Computed values

HfPtS₂Te₂, 2D slab, +1.5% uniaxial strain along a shortest lattice vector, other dimensions held | DFT (PBEsol) | computed energy band gap: 0.0 eV
Ge₄ScBi₃Te₁₀ in Pm, No. 6 | WC (remark: doubtful) | computed energy band gap: 0.4 eV
YSc2AlN4 in I-4m2, -0.75% biaxial strain in the (001) plane | DFT (PBEsol) | computed energy band gap: 0.3 eV
TiCu₃O₄ in P2/m, No. 10, at 1.5 GPa | HSE06 hybrid DFT | computed energy band gap: 1.9 eV; vs measured: TiCu3O4 (phase not stated) at ambient pressure: optical gap 2.15 eV ((Ahν)^1/2 plot, UV-Vis DRS Tauc plot)
8H-silicon carbide, -1.5% uniaxial strain along [11-20] | GFN1-xTB (tight binding) | computed energy band gap: 2.1 eV; vs measured: unstrained SiC (8H, P63mc): band gap 2.86 eV (indirect, exciton gap)
ordered Ge₀.₅Si₀.₅O₂ in Cmmm, No. 65, -1.6% uniaxial strain along [100] | revPBE+D3(BJ) | computed energy band gap: 3.2 eV
magnesium metavanadate in C2/m, No. 12, at 4 GPa | HSE03 | computed energy band gap: 3.6 eV
CsSbI₄ in Cmmm, No. 65 | r2SCAN meta-GGA | computed energy band gap: 1.7 eV
gamma-MoNi₃, +2.25% shear strain between [010] and [001] | r2SCAN meta-GGA | computed energy band gap: 0.0 eV
Ca₂CuSbO₄ in P4/mmm, No. 123, at 20 GPa | DFT (PBEsol) | computed energy band gap: 0.0 eV
TiAlN₂ in P4/mmm, No. 123 | r2SCAN meta-GGA | computed energy band gap: 0.0 eV
ordered Sn₀.₅Ge₀.₅Se₀.₇₅Te₀.₂₅ in Pm, No. 6 | GW (G₀W₀@PBE) | computed energy band gap: 0.8 eV
HfSSe, 2D slab | DFT (PBE) | computed energy band gap: 0.8 eV
InTe in P-6m2 | PBE0 | computed energy band gap: 1.5 eV; vs measured: InTe (I4/mcm): band gap 0.22 eV (polycrystal, optical absorption)
rock-salt strontium oxide | DFT-LDA | computed energy band gap: 3.2 eV; vs measured: band gap 5.77 eV
Ga3AlO6 in R3, +1% biaxial strain in the (0001) plane | DFT (PBE) | computed energy band gap: 2.9 eV; vs measured: Al0.5Ga1.5O3 (alloy, monoclinic beta, C2/m): band gap 5.15 eV (film, XPS energy loss onset)
cubic perovskite GeTiO₃ | HSE06 hybrid DFT | computed energy band gap: 3.2 eV
Cr₃Hf₂ZrN₆ in Amm2, No. 38, at 8 GPa | rSCAN | computed energy band gap: 0.0 eV
silicon nitride in P6₃/m, No. 176, at 15 GPa, started as P63 | HSE06@PBE | computed energy band gap: 6.0 eV; vs measured: Si3N4 (amorphous) at ambient pressure: band gap 5.0 eV (approximate value)
K₃Ag₃Bi₂ in P6̄m2, No. 187 | HSE06 hybrid DFT | computed energy band gap: 0.0 eV
Sr₃Nb₂SnO₉ in P3̄m1, No. 164 | WC | computed energy band gap: 0.0 eV
MgZnSn2O6 in R3, -1.5% biaxial strain in the (0001) plane | PBE0@PBE | computed energy band gap: 4.7 eV
Hf₂ZrC₃ in Cmcm, No. 63, -1.6% biaxial strain in the (001) plane | DFT (PBE) | computed energy band gap: 0.0 eV
W2S3Se in P3m1 | GW (G₀W₀@PBE) | computed energy band gap: 1.2 eV